TiSi<sub>2</sub>O<sub>6</sub> (space group C222, No. 21), -1.5% biaxial strain in the (001) plane; PBEsol (remark: without LO-TO splitting); highest phonon wavenumber at q = 0 (without LO–TO splitting) 1165 cm⁻¹
AgBiO<sub>2</sub> (space group P4mm, No. 99); MACE-MPA-0 (machine-learned potential) (remark: doubtful: it relaxed to a cell whose proportions differ from the given one's by over 8%; without LO-TO splitting); highest phonon wavenumber at q = 0 (without LO–TO splitting) 374 cm⁻¹
wurtzite indium(III) phosphide; GFN1-xTB (tight binding) (remark: without LO-TO splitting); highest phonon wavenumber at q = 0 (without LO–TO splitting) 336 cm⁻¹; vs experimental value: InP (zincblende, F-43m): highest zone-centre phonon 308.2 cm⁻¹ (4.2 K, quoted from earlier work)
Cd3SSeTe (space group P3m1); SevenNet-0 (machine-learned potential) (remark: without LO-TO splitting); highest phonon wavenumber at q = 0 (without LO–TO splitting) 239 cm⁻¹
MoZrSe<sub>4</sub> (space group P-6m2, No. 187), -2% biaxial strain in the (0001) plane; rev-vdW-DF2 (remark: without LO-TO splitting); highest phonon wavenumber at q = 0 (without LO–TO splitting) 327 cm⁻¹
Sc<sub>2</sub>GaN<sub>3</sub> (space group I4/mmm, No. 139); PET-MAD-S 1.6 (machine-learned potential) (remark: without LO-TO splitting); highest phonon wavenumber at q = 0 (without LO–TO splitting) 659 cm⁻¹
rhombohedral Cd2AsBr (space group R3m, no. 160); PET-OMat-S (machine-learned potential) (remark: without LO-TO splitting); highest phonon wavenumber at q = 0 (without LO–TO splitting) 199 cm⁻¹
B2 MgAg (space group Pm-3m, No. 221); PBEsol (remark: without LO-TO splitting); highest phonon wavenumber at q = 0 (without LO–TO splitting) 221 cm⁻¹
2H-silver gallate; PET-MAD-S 1.6+D3(BJ) (machine-learned potential) (remark: without LO-TO splitting); highest phonon wavenumber at q = 0 (without LO–TO splitting) 687 cm⁻¹; vs experimental value: AgGaO2 (3-layer polytype, R-3m): highest zone-centre phonon 674 cm⁻¹ (powder, Raman)
TiSn (space group P6<sub>3</sub>/mmc, No. 194); MACE-MPA-0 (machine-learned potential) (remark: without LO-TO splitting); highest phonon wavenumber at q = 0 (without LO–TO splitting) 239 cm⁻¹
ordered Ge<sub>0.375</sub>Si<sub>0.625</sub> (space group Amm2, No. 38), -2.4% uniaxial strain along [010], other dimensions held; LDA (remark: without LO-TO splitting); highest phonon wavenumber at q = 0 (without LO–TO splitting) 491 cm⁻¹
magnesium metagermanate (MgGeO<sub>3</sub>) (space group C2/m, No. 12); rigid-ion Morse (force field) (remark: without LO-TO splitting); highest phonon wavenumber at q = 0 (without LO–TO splitting) 886 cm⁻¹; vs experimental value: MgGeO3 (R-3): highest zone-centre phonon 722 cm⁻¹ (powder, Raman and infrared spectroscopy)
zinc tantalate (ZnTa<sub>2</sub>O<sub>6</sub>) (space group P4<sub>2</sub>/mnm, No. 136); MACE-MPA-0 (machine-learned potential) (remark: without LO-TO splitting); highest phonon wavenumber at q = 0 (without LO–TO splitting) 854 cm⁻¹
gallium monosulfide (GaS) (space group R3m, No. 160); PET-MAD-S 1.6+D3(BJ) (machine-learned potential) (remark: without LO-TO splitting); highest phonon wavenumber at q = 0 (without LO–TO splitting) 365 cm⁻¹; vs experimental value: GaS (3-layer polytype, R3m): highest zone-centre phonon 358.7 cm⁻¹ (nanostructure, Raman)
3R-CuRhO<sub>2</sub>, +2.25% shear strain between [0001] and [1-100]; PBEsol (remark: without LO-TO splitting); highest phonon wavenumber at q = 0 (without LO–TO splitting) 687 cm⁻¹
BN (space group F-43m); PBEsol (remark: without LO-TO splitting); highest phonon wavenumber at q = 0 (without LO–TO splitting) 1047 cm⁻¹; vs experimental value: highest zone-centre phonon 1055 cm⁻¹ (zinc blende, UV Raman)
chalcopyrite CuAlSe2 (space group I-42d), +3% biaxial strain in the (001) plane; PBEsol (remark: without LO-TO splitting); highest phonon wavenumber at q = 0 (without LO–TO splitting) 350 cm⁻¹
Ru2Co3Ni3 (space group P-4m2); PET-OMat-S (machine-learned potential) (remark: without LO-TO splitting); highest phonon wavenumber at q = 0 (without LO–TO splitting) 236 cm⁻¹
wurtzite AlAs (space group P63mc); PBEsol (remark: without LO-TO splitting); highest phonon wavenumber at q = 0 (without LO–TO splitting) 357 cm⁻¹; vs experimental value: AlAs (zinc blende, F-43m): highest zone-centre phonon 363 cm⁻¹ (Raman)
hafnium monosilicide (HfSi) (space group Cmmm, No. 65); PBE (remark: without LO-TO splitting); highest phonon wavenumber at q = 0 (without LO–TO splitting) 310 cm⁻¹
Ga<sub>2</sub>AlPAs<sub>2</sub> (space group P3m1, No. 156), +2.4% uniaxial strain along [0001]; PBE (remark: without LO-TO splitting); highest phonon wavenumber at q = 0 (without LO–TO splitting) 395 cm⁻¹
ZrPtGe (space group F-43m, No. 216); r2SCAN (remark: without LO-TO splitting); highest phonon wavenumber at q = 0 (without LO–TO splitting) 212 cm⁻¹
2H-SiC (space group P63mc), +0.75% biaxial strain in the (0001) plane; PBE (remark: without LO-TO splitting); highest phonon wavenumber at q = 0 (without LO–TO splitting) 816 cm⁻¹; vs experimental value: unstrained SiC (3C (zinc blende), F-43m): highest zone-centre phonon 797.5 cm⁻¹ (292 K, FTIR reflectance)
CsGaSeTe (space group Pmm2, No. 25); SevenNet-l3i5 (machine-learned potential) (remark: without LO-TO splitting); highest phonon wavenumber at q = 0 (without LO–TO splitting) 213 cm⁻¹